Calculated properties

Within PBE, Mn2ReN3 (P63/mmc) is found to have a volume per atom of 10.3 Å³ per atom.

Within HSE06, orthorhombic TlNbTeO₆ (Ima2, orthorhombic) is found to have a volume per atom of 15.2 Å³ per atom.

tetragonal GdWRu₄Si₃ (P4/nmm, tetragonal) was studied in r2SCAN, where its volume per atom equals 15.3 Å³ per atom.

Within PBE, KI (Pm-3m) is found to have a volume per atom of 40.9 Å³ per atom. When KI (Fm-3m) is measured, the volume is 43.78 Å³/atom (diffraction).

Within PBE, orthorhombic Ta₃ReB₄ (Pmm2, orthorhombic) is found to have a volume per atom of 11.0 Å³ per atom.

Within HSE06, Ba4PdF10 (I4/m) (no spin) is found to have a volume per atom of 18.4 Å³ per atom.

Within r2SCAN+rVV10, monoclinic NbI₃Br (P2₁/c, monoclinic) is found to have a volume per atom of 34.5 Å³ per atom.

monoclinic Ra₂AgFeS₄ (P2₁/m, monoclinic) was studied in r2SCAN+rVV10, where its volume per atom equals 26.3 Å³ per atom.

hexagonal Ca₂Ni₃Ru₃B₄ (P6/mmm, hexagonal) was studied in r2SCAN, where its volume per atom equals 12.1 Å³ per atom.

hexagonal NaNbO₂ (P6₃/mmc, hexagonal) was studied in r2SCAN, where its volume per atom equals 11.0 Å³ per atom.

Within r2SCAN, tetragonal Tl₂CdBr₄ (P4₂/mcm, tetragonal) is found to have a volume per atom of 34.6 Å³ per atom.

orthorhombic ZrSCl (Pmmn, orthorhombic) was studied in r2SCAN, where its volume per atom equals 23.3 Å³ per atom.

orthorhombic KCrPO₄ (Fdd2, orthorhombic) was studied in r2SCAN+U+rVV10, where its volume per atom equals 12.4 Å³ per atom.

tetragonal PbF₂ (lead fluoride) (P4/nmm, tetragonal) was studied in PBE0, where its volume per atom equals 15.9 Å³ per atom. In the lab, PbF2 (Fm-3m) shows a volume of 18.02 Å³/atom (diffraction).

Within r2SCAN+rVV10, tetragonal BaCrS₂ (P4/nmm, tetragonal) is found to have a volume per atom of 23.9 Å³ per atom.

wurtz-stannite Li₂CdSiS₄ was studied in HSEsol, where its volume per atom equals 20.2 Å³ per atom.

Within r2SCAN, BaSr2Zn3Sn3 (P-6m2) is found to have a volume per atom of 29.6 Å³ per atom.

trigonal BaZnSnAs₂ (P3̄m1, trigonal) was studied in r2SCAN, where its volume per atom equals 28.0 Å³ per atom.

Within r2SCAN+U, CrRhTeO6 (P-421m) is found to have a volume per atom of 10.7 Å³ per atom.

Within PBE, monoclinic SrTa₂O₆ (strontium metatantalate) (C2/m, monoclinic) is found to have a volume per atom of 15.1 Å³ per atom. Measurements on SrTa2O6 (Pnma) find a volume of 13.12 Å³/atom (diffraction).

Within r2SCAN, cubic NbIrGa (F4̄3m, cubic) is found to have a volume per atom of 18.1 Å³ per atom.

Within r2SCAN+rVV10, monoclinic K₄V₅O₁₄ (C2, monoclinic) is found to have a volume per atom of 16.2 Å³ per atom.

Within PBE, rhombohedral Na₃SbS₄ (sodium thioantimonate) (R3c, rhombohedral) is found to have a volume per atom of 24.1 Å³ per atom. Experimentally, Na3SbS4 (P-421c) has a volume of 23.39 Å³/atom (diffraction).

rhombohedral Li₃Cu₂As₂ (R3̄m, rhombohedral) was studied in r2SCAN, where its volume per atom equals 15.4 Å³ per atom.